First-principles data

When the (110) surface of ScHfN2 (P4/mmm) (9.0 Å film) is calculated with DFT-LDA (remark: doubtful), the work function Φ is 2.4 eV.

We ran HSE06 hybrid DFT on a (100) slab of TaAsO5 (P4/n) (16.6 Å film) and found that its computed direct band gap is 4.477 eV.

We ran r2SCAN meta-GGA on Cd substituting for Co in PtCoO2 (R-3m) (1 in 7) (remark: doubtful) and found that its mean density of states in a window of roughly ±0.4 eV centred on E_F is 0.366 states/eV per atom.

When a substitutional selenium impurity at the ruthenium site (Se_Ru) in pyrite-type RuO2 (12.5% Se) is calculated with DFT (PBEsol), the mean density of states in a window of roughly ±0.4 eV centred on E_F is 0.539 states/eV per atom.

We ran rev-vdW-DF2 on a substitutional magnesium atom (Mg_Si) in BC8 Si (1 in 64) (remark: doubtful: it includes the strain energy of another functional's geometry) and found that its ΔE_sub is 1.2 eV.

We ran r²SCAN+SOC on a (010) slab of CsHIF7 (P-1) (15.5 Å film) (remark: doubtful: it includes the strain energy of another functional's geometry) and found that its E_surf is 0.2 J/m².

When Mg substituting for In in LaNiIn (P31m) (1 in 9) is calculated with r2SCAN meta-GGA, the ΔE_sub is 0.8 eV.

When a (010) film of InPd4Sb3 (about 11 Å thick (on the ordered crystal's own axes)) is calculated with HSE06 hybrid DFT (remark: doubtful: the cells may differ in a second way, such as a distortion that only some of them made, so their differences needn't come from the stated change), the work function Φ is 4.9 eV.

When a (0001) slab of La2Se3 (R-3c) (13.0 Å film) is calculated with DFT-LDA, the EA is 4.8 eV.

In the lab, SrCO3 (Pnma) shows a volume of 12.95 Å³/atom (diffraction). We ran MACE-MPA-0 (machine-learned potential) on SrCO3 (R32) and found that its volume is 15 A^3/atom.

We ran DFT (PBEsol) on AlFr2Sb2 (C2/c) (remark: doubtful: it relaxed to a cell whose proportions differ from the given one's by over 8%) and found that its mean density of states in a window of roughly ±0.4 eV centred on E_F is 0.760 states/eV per atom.

We ran SOGGA on Mg2Zn3Se4Te (R3m) and found that its E_form is -0.7 eV per atom.

When the (010) surface of Ni3AgSn2Sb (Cm) (8.2 Å film) is calculated with r2SCAN meta-GGA, the mean density of states in a window of roughly ±0.2 eV centred on E_F is 0.652 states/eV per atom.

We ran DFT (PBEsol) on V substituting for Nb in Ti3NbN (R-3m) (1 in 7) and found that its mean density of states in a window of roughly ±0.4 eV centred on E_F is 0.696 states/eV per atom.

We ran DFT (PBEsol) on a neutral tellurium vacancy defect (Vac_Te) in UOTe (P4/nmm) (24-atom cell, from the pure elements) and found that its ΔE_f is 2.1 eV.

When a neutral zinc vacancy defect (Vac_Zn) in ZnHgCd2S4 (P1) (32-atom cell, from the pure elements) is calculated with HSE06 hybrid DFT (remark: doubtful: it includes the strain energy of another functional's geometry), the ΔE_f is 5.3 eV.

We ran HSE06+BSE on MgAsSe3 (R-3) and found that its binding energy of the lowest zero-momentum exciton is 0.320 eV.

We ran DFT (PBEsol) on a (11-20) slab of NiCoFe2 (R3m) (6.2 Å film) (remark: doubtful: the cells may differ in a second way, such as a distortion that only some of them made, so their differences needn't come from the stated change) and found that its work function Φ is 4.3 eV.

When W5V2 (C2/m) is calculated with r2SCAN meta-GGA, the E_form is -0.1 eV per atom.

When Ti substituting for Ta in Ta2Ru5As (Pbam) (1 in 8) is calculated with HSE06 hybrid DFT, the ΔE_sub is -0.4 eV.

When a neutral palladium-on-zinc antisite defect (Pd_Zn) (4-fold site) in Ga4Zn3PdBa2 (P-4m2) (30-atom cell) is calculated with HSEsol, the mean density of states in a window of roughly ±0.4 eV centred on E_F is 0.391 states/eV per atom.

We ran BEEF-vdW on B2 YIn (Pm-3m) and found that its mean density of states in a window of roughly ±0.4 eV centred on E_F is 0.615 states/eV per atom.

When a sheet of PtSSe (C2/m) (1 layer) is calculated with HSE06+D3, the VBM depth below vacuum is 6.4 eV.

When a (001) slab of NiSbO2 (C2221) (9.8 Å film) is calculated with r2SCAN meta-GGA, the mean density of states in a window of roughly ±0.2 eV centred on E_F is 0.149 states/eV per atom, the spin polarization P close to the Fermi level is -99.40 % and the largest on-site spin moment is 1.080 Bohr magnetons.